Computed values

Crystal	Symmetry	experiment	Theory	Remark	Formation energy [eV/atom]
Pt3Al4	C2/m	-	r²SCAN	doubtful: it includes the strain energy of another functional's geometry	-0.8
Pt2SSe2Te	P3m1	-	PBE+D3(BJ)	-	0.0
Ti4S2Se3Te3	P3m1	-	MACE-MPA-0 (machine-learned potential)	doubtful: it includes the strain energy of another functional's geometry	-1.0
NiPtAg2Ru4	P4/mmm	-	r²SCAN	doubtful: it includes the strain energy of another functional's geometry	0.7
GaAl4P5	I-4	-	GGA-PBE	-	-0.6
ScTi6Nb	P-6m2	-	r²SCAN+rVV10	doubtful: it includes the strain energy of another functional's geometry	0.1
InGaAlN3	Imm2	-	SCAN	doubtful: it includes the strain energy of another functional's geometry	-0.7
WSi2	Fm-3m	WSi2 (C11 tetragonal, I4/mmm): formation enthalpy -22 kcal/mol	GGA-PBEsol	-	0.5
LiRhIn2	Fm-3m	-	LDA	doubtful: it includes the strain energy of another functional's geometry	-0.5
Rb5AgSe3	P-62m	-	r²SCAN+D3(BJ)	doubtful: it includes the strain energy of another functional's geometry	-1.0
β-Nb2N	-	formation enthalpy -0.8832 eV/atom (298.15 K, combustion bomb calorimetry)	r²SCAN+rVV10	doubtful: it includes the strain energy of another functional's geometry	-1.1
YAlSe3	R32	-	MACE-MPA-0+D3(BJ) (machine-learned potential)	-	-1.3